Within r²SCAN, CuZrHf (P4/mmm) (at the lattice parameters of HfTiCu) is found to have a density of states within about 0.2 eV of the Fermi level of 0.465 states/eV per atom, a Drude plasma energy (mean over directions) of 3.864 eV, a Drude plasma energy (in the basal plane) of 4.081 eV, a Drude plasma energy (along c) of 3.388 eV, a resistivity times mean free path, ρλ (mean over directions) of 16.73 10⁻¹⁶ Ω m² and a resistivity times mean free path, ρλ (in the basal plane) of 14.39 10⁻¹⁶ Ω m².
Within GGA-PBEsol, HgCdSTe (Cm) (remark: without LO-TO splitting) is found to have a highest zone-center phonon of 274 cm⁻¹.
La5Si (Cmmm) was studied in r²SCAN, where its volume equals 32 Å³ per atom.
SbVO4 (I4_1/amd) was studied in mTASK, where its electron effective mass equals 0.85 electron masses.
Within HSE06+D3(BJ), Sc2Cl2I3Br (P1) is found to have a lowest optical phonon at the zone centre (negative if imaginary) of 47.40 cm⁻¹.
Within HSE12, Au2ScMg (P4/mmm) (remark: doubtful: it includes the strain energy of another functional's geometry) is found to have an energy relative to the Fm-3m structure of 21.74 meV/atom.
Within r2SCANh, Zn2Mg3S5 (C2/m) is found to have a calculated band gap of 2.3 eV.
AgCu3Al4 (Cmmm) was studied in r2SCAN+SOC, where its formation energy equals -0.1 eV per atom.
Within GGA-PBEsol, SrCa2Mg6N6 (P-31m) is found to have a static dielectric constant of 19.
BaZn2P2 (P-3m1) was studied in GLLB-SC, where its electron effective mass equals 0.16 electron masses.
Within DFT-LDA, body-centered cubic sulfur hexafluoride (at p = 4 GPa) is found to have a lowest optical phonon at the zone centre (negative if imaginary) of -87.65 cm⁻¹.
Al6P3AsSb2 (P3m1) (uniaxially strained by +1% along [0001]) was studied in GGA-PBEsol (remark: without LO-TO splitting), where its highest zone-center phonon equals 423 cm⁻¹.
SrAg4P2 (R-3m) was studied in GGA-PBEsol, where its density of states within about 0.2 eV of the Fermi level equals 0.116 states/eV per atom, its shear modulus (Hill average) equals 25.53 GPa, its Young's modulus (Hill average) equals 69.08 GPa, its elastic constant C11 equals 143.4 GPa, its elastic constant C12 equals 75.72 GPa and its elastic constant C13 equals 45.60 GPa.
HIrS2 (R3m) was studied in RPA@r2SCAN, where its formation energy equals -0.4 eV per atom.
Experiment gives GaZr (I41/amd) a volume of 19.20 Å³/atom (diffraction). GaZr (P4/mmm) was studied in GGA-PBEsol, where its volume equals 18 Å³ per atom.
kesterite copper zinc germanium sulfide (I-4) (+2% (100) biaxial strain) was studied in r²SCAN (remark: without LO-TO splitting), where its highest zone-center phonon equals 359 cm⁻¹.
Pd5PtCu2 (I4/mmm) was studied in EAM (force field), where its volume equals 14 Å³ per atom.
Within r²SCAN, SrLa2SnO6 (R-3) (-1.5% uniaxial strain along [11-20]) is found to have a volume of 16 Å³ per atom.
Experimentally, ScBa2SbO6 (Fm-3m) has a band gap of 4.2 eV (powder, diffuse reflectance). double perovskite ScBa2SbO6 was studied in r2SCANh+SOC, where its calculated band gap equals 5.1 eV.
Within GGA-PBEsol, GeSi3 (P3m1) is found to have a lowest optical phonon at the zone centre (negative if imaginary) of 51.62 cm⁻¹.
AgZnPd6Fe4 (I4/mmm) was studied in HSE (remark: doubtful: the cell isn't fully relaxed), where its formation energy equals -0.4 eV per atom.
AlZrHf2 (P4/mmm) was studied in MACE-MPA-0 (machine-learned potential), where its formation energy equals -0.3 eV per atom.
MoZrSe3Te (P3m1) (+1% (0001) biaxial strain, out-of-plane dimension fixed) was studied in r2SCAN+rVV10, where its density of states within about 0.2 eV of the Fermi level equals 0.298 states/eV per atom, its energy relative to the unstrained cell equals 1.553 meV/atom and its mean in-plane stress, positive in tension equals 1.095 GPa.
PtNb2S4Se2 (P3m1) was studied in HSE06+D3(BJ), where its lowest optical phonon at the zone centre (negative if imaginary) equals 32.81 cm⁻¹.